Calculated properties

Calculations on FeTi2O6 in P42/mnm with r²SCAN+U yield a largest atom-resolved magnetic moment of 3.39 μB, a magnetization of 0.00 T and an energetic preference for ferromagnetism over the lowest-lying alternative ordering of -6 meV per magnetic atom.
Calculations on SrLaNiO4 in P4/mmm with DFT-r2SCAN (remark: the magnetic order is undecided) yield a largest atom-resolved magnetic moment of 1.02 μB, a magnetization of 0.00 T, an absolute spin polarisation at the Fermi level of 21 % and an energetic preference for ferromagnetism over the lowest-lying alternative ordering of -1 meV per magnetic atom.
With DFT-r2SCAN, we obtain for Mn3CuSi4 in R3 a largest atom-resolved magnetic moment of 1.51 μB, a magnetization of 0.52 T, an absolute spin polarisation at the Fermi level of 31 % and an energetic preference for ferromagnetism over the lowest-lying alternative ordering of 25 meV per magnetic atom.
With r²SCAN+rVV10, we obtain for Li2Mg2Mn3As4 in I-42m a largest atom-resolved magnetic moment of 4.21 μB, a magnetization of 0.00 T and an energetic preference for ferromagnetism over the lowest-lying alternative ordering of -277 meV per magnetic atom.
With DFT-r2SCAN, we obtain for Co2Ni in R-3m a largest atom-resolved magnetic moment of 1.92 μB, a magnetization of 1.57 T, an absolute spin polarisation at the Fermi level of 56 % and an energetic preference for ferromagnetism over the lowest-lying alternative ordering of 69 meV per magnetic atom.
In the lab, NaFeO2 (R-3m) shows a saturation moment per atom of 1.25 μB (in a saturating field, pulsed-field magnetization to 25 T). In the lab, NaFeO2 (β, Pna21) shows an ordered moment of 4.2 μB (for Fe, 290 K). Calculations on NaFeO2 in Pmc21 with r²SCAN+U yield a largest atom-resolved magnetic moment of 3.70 μB, a magnetization of 0.00 T and an energetic preference for ferromagnetism over the lowest-lying alternative ordering of -268 meV per magnetic atom.
Calculations on Ca3Mn2O7 in I4/mmm with r²SCAN+U yield a largest atom-resolved magnetic moment of 2.47 μB, a magnetization of 0.00 T and an energetic preference for ferromagnetism over the lowest-lying alternative ordering of -70 meV per magnetic atom.
Calculations on Ba2NiRuO6 in Fm-3m with r²SCAN+U yield a largest atom-resolved magnetic moment of 1.73 μB, a magnetization of 0.36 T, an absolute spin polarisation at the Fermi level of 100 % and an energetic preference for ferromagnetism over the lowest-lying alternative ordering of 17 meV per magnetic atom.